Calculations on Ti5Ir in Cmmm, #65 with r²SCAN yield a near-Fermi-level density of states (DOS, window half-width ≈ 0.2 eV) of 1.222 states/eV per atom.
Calculations on hexagonal close-packed Al (-0.8% uniaxial strain along [0001]) with LDA yield a near-Fermi-level density of states (DOS, window half-width ≈ 0.2 eV) of 0.406 states/eV per atom, a mean Fermi velocity ⟨vF⟩ of 15.06 10⁵ m/s, an E_strained − E_unstrained of 0.309 meV/atom and a tension-positive uniaxial stress of -1.080 GPa.
With AM05, we obtain for Ba2PtSi in R3m, #160 a near-Fermi-level density of states (DOS, window half-width ≈ 0.2 eV) of 0.745 states/eV per atom and a mean Fermi velocity ⟨vF⟩ of 2.800 10⁵ m/s.
Calculations on rhombohedral LaFeO3 in R-3c (+2.4% biaxial strain in the (0001) plane, other dimensions held) with BEEF-vdW yield a near-Fermi-level density of states (DOS, window half-width ≈ 0.2 eV) of 0.518 states/eV per atom, a spin polarization around the Fermi energy of -51.30 %, a highest spin magnetic moment among all atomic sites of 3.396 Bohr magnetons, an E_strained − E_unstrained of 9.388 meV/atom and an average in-plane stress (tensile positive) of 6.146 GPa. Experimentally, unstrained LaFeO3 (Pnma) has an ordered moment of 4 μB (for Fe, 290 K, neutron powder diffraction).
With WC, we obtain for MgCu2In in P4/mmm, #123 a near-Fermi-level density of states (DOS, window half-width ≈ 0.2 eV) of 0.283 states/eV per atom and a mean Fermi velocity ⟨vF⟩ of 10.21 10⁵ m/s.
Calculations on SrNiCu2 in R-3m, #166 with SCAN yield a near-Fermi-level density of states (DOS, window half-width ≈ 0.2 eV) of 0.461 states/eV per atom and a mean Fermi velocity ⟨vF⟩ of 5.284 10⁵ m/s.
Calculations on BaMg2Cu in R3m, #160 (on the lattice of BaMg2Au) with LDA yield a near-Fermi-level density of states (DOS, window half-width ≈ 0.2 eV) of 0.679 states/eV per atom and a mean Fermi velocity ⟨vF⟩ of 4.939 10⁵ m/s.
With OFR2, we obtain for HfTaNbIr in F-43m, #216 a near-Fermi-level density of states (DOS, window half-width ≈ 0.2 eV) of 0.831 states/eV per atom and a mean Fermi velocity ⟨vF⟩ of 3.439 10⁵ m/s.
With HSE06, we obtain for Sc4PTe4 in C2/m, #12 a near-Fermi-level density of states (DOS, window half-width ≈ 0.2 eV) of 0.279 states/eV per atom.
With r²SCAN, we obtain for SnGe in Cm a near-Fermi-level density of states (DOS, window half-width ≈ 0.2 eV) of 0.081 states/eV per atom.
With WC, we obtain for HfCuGa in P-6m2 a near-Fermi-level density of states (DOS, window half-width ≈ 0.2 eV) of 0.297 states/eV per atom.
With r²SCAN, we obtain for Cu3SbS2Te2 in Cmm2 a near-Fermi-level density of states (DOS, window half-width ≈ 0.2 eV) of 0.244 states/eV per atom.